Experimentally, CuAsS (Pnma) has a = 11.347, b = 3.753, c = 5.453 Å (298 K, diffraction, on the paper's own axes). Experimentally, unstrained CuAsS (lautite, Pna21) has a density of 4.9 g/cm³ (measured). With DFT-r2SCAN, we obtain for lautite (CuAsS) (-0.5% biaxial strain in the (010) plane) a lattice constant a of 11.28 Å, a lattice constant b of 3.786 Å, a lattice constant c of 5.382 Å, a density of 4.928 g/cm³, a mean distance to the nearest neighbour of 2.265 Å and a shortest distance from S to its first shell of neighbours of 2.262 Å.
Calculations on YAgSi in P-62m with DFT-PBEsol yield a lattice constant a of 6.940 Å, a lattice constant c of 4.157 Å, a density of 6.460 g/cm³ and a mean distance to the nearest neighbour of 2.745 Å.
Calculations on Mo4Se5Te3 in P3m1 (+3.6% biaxial strain in the (0001) plane) with PBE+D3(BJ) yield a lattice constant a of 3.474 Å, a lattice constant c of 25.69 Å, a density of 7.182 g/cm³, a mean distance to the nearest neighbour of 2.602 Å, a shortest distance from Te to its first shell of neighbours of 2.719 Å and a longest distance from Te to its first shell of neighbours of 2.720 Å.
Calculations on MnFe2Co2Ni7 in Amm2 (-2.4% biaxial strain in the (001) plane) with DFT-PBEsol yield a lattice constant a of 3.454 Å, a lattice constant b of 4.785 Å, a lattice constant c of 14.95 Å, a density of 9.345 g/cm³, a mean distance to the nearest neighbour of 2.388 Å and a shortest distance from Fe to its first shell of neighbours of 2.393 Å.
With DFT-PBE, we obtain for LaBiAl2O6 in R32 (-0.75% biaxial strain in the (0001) plane) a lattice constant a of 5.372 Å, a lattice constant c of 13.19 Å, a density of 7.523 g/cm³, a mean distance to the nearest neighbour of 2.019 Å, a shortest distance from O to its first shell of neighbours of 1.913 Å and a longest distance from O to its first shell of neighbours of 1.924 Å.
With DFT-PBEsol, we obtain for In4GaP3Sb2 in R3m (+1.5% biaxial strain in the (0001) plane) a lattice constant a of 4.335 Å, a lattice constant c of 52.42 Å, a density of 5.054 g/cm³, a mean distance to the nearest neighbour of 2.586 Å, a shortest distance from Sb to its first shell of neighbours of 2.645 Å and a longest distance from Sb to its first shell of neighbours of 2.814 Å.
With DFT-PBEsol, we obtain for V3MoNi8 in C2/m a lattice constant a of 7.941 Å, a lattice constant b of 3.556 Å, a lattice constant c of 10.05 Å, a density of 8.864 g/cm³, a mean distance to the nearest neighbour of 2.488 Å and a β of the conventional cell of 108.6 °.
Calculations on HfTiV2O8 in Cmm2 (+2% biaxial strain in the (010) plane) with DFT-r2SCAN yield a lattice constant a of 6.617 Å, a lattice constant b of 6.502 Å, a lattice constant c of 6.116 Å, a density of 5.757 g/cm³, a mean distance to the nearest neighbour of 1.955 Å and a shortest distance from V to its first shell of neighbours of 1.924 Å.